DFT results

Compound; Symmetry; Case; Theory; Remark; Result; measured
SrCaCu2O4; P4/mmm; +0.5% biaxial strain in the (001) plane; PBEsol; doubtful; direction-averaged in-plane stress σ_ip (positive for tension) 2.260 GPa; -
aluminum arsenide (AlAs); -; under uniaxial strain of +2.4% in the [001] direction; PBE+D3(BJ); -; atomic volume 23.1 Å³/atom; unstrained AlAs (F-43m): volume 22.67 Å³/atom (diffraction)